DFT results

PBEsol predicts that MnFeTe2 (space group P-3m1) (+1% biaxial strain in the (0001) plane) has a DOS near EF (about ±0.2 eV) of 0.546 states/eV per atom, a degree of spin polarisation around EF of 17.44 %, a largest on-site spin moment of 3.442 μB, a total energy per atom referenced to zero strain of 1.702 meV atom⁻¹ and an average in-plane stress (tensile positive) of 1.584 GPa.
HSE06@PBE gives monoclinic Mo4Te7S (space group Cm) a computed direct gap Eg,dir of 1.240 eV.
PET-OMat-S (machine-learned potential) gives orthorhombic PdFeZr (space group Imma) a Hill-averaged shear modulus GH of 51.60 GPa, a Hill Young's modulus EH of 137.4 GPa, a VRH Poisson's ratio of 0.331, a longitudinal acoustic velocity (polycrystalline average) of 4.866 km s⁻¹, a transverse acoustic velocity vT in polycrystalline form of 2.445 km s⁻¹ and a Debye temperature from elastic constants of 322.3 K.
PBEsol gives rhombohedral AlIn3P2Sb2 (space group R3m) (+1% uniaxial strain along [11-20]) a strain averaged over the two transverse directions of -0.302 %.
PBEsol predicts that monoclinic Bi3Sb (space group Pm) (+2.25% uniaxial strain along [001]) has an atomic volume of 34.0 Å³/atom.
PBE gives trigonal Mg2PBr (space group P3m1) a C33 of 95.90 GPa, a C44 of 7.95 GPa, a VRH Poisson's ratio of 0.325, a longitudinal acoustic velocity (polycrystalline average) of 5.053 km s⁻¹, a transverse acoustic velocity vT in polycrystalline form of 2.575 km s⁻¹ and a Debye temperature from elastic constants of 300.4 K.
PBE gives rhombohedral GaIn4N3As2 (space group R3m) (at 5 GPa) a lattice parameter a of 3.692 Å, a unit-cell parameter c of 47.65 Å, a density of 6.385 g/cc, a nearest-neighbor distance averaged over all atoms of 2.230 Å, a shortest bond length from In to its first coordination sphere of 2.136 Å and a first-shell In bond distance (max.) of 2.559 Å.
PBE+D3 predicts that monoclinic PbAu2S3 (space group Cc) (-0.5% uniaxial strain along [010]) has an electron effective mass of 0.36 m_e.
PBE gives SnGe3O8 (space group Cmmm) an electron effective mass of 0.18 m_e.
RPBE gives cubic ReCs2Cl6 (space group Fm-3m) a Hill-averaged shear modulus GH of 4.38 GPa, a Hill Young's modulus EH of 11.28 GPa, a C11 of 13.93 GPa, a C12 of 6.39 GPa, a C44 of 4.83 GPa and a largest on-site spin moment of 2.334 μB.
LDA gives trigonal PdPtSi (space group P3m1) a DOS near EF (about ±0.2 eV) of 0.286 states/eV per atom.
PET-OMat-S+D3(BJ) (machine-learned potential) predicts that monoclinic GaSc2YN4 (space group Cm) (remark: without LO-TO splitting) has a highest-frequency Γ mode without LO–TO splitting of 632 1/cm.
GFN1-xTB (tight binding) gives wurtzite GaAs (-1% biaxial strain in the (10-10) plane) a lowest optical phonon frequency at Γ (imaginary shown as negative) of 44.93 1/cm.
revPBE gives h-ScN (space group P63/mmc) an atomic volume of 13.8 Å³/atom. In the lab, ScN (Fm-3m) shows a volume of 10.94 Å³/atom (diffraction).
LDA gives rock-salt TiN an atomic volume of 9.1 Å³/atom. In experiments on TiN (Fm-3m), the volume is 9.51 Å³/atom (diffraction).
rev-vdW-DF2 predicts that a free-standing 2D crystal of Mo3WO12 (+0.5% uniaxial strain in its plane, at right angles to a shortest lattice vector) (remark: doubtful) has a workfunction of 8.20 eV.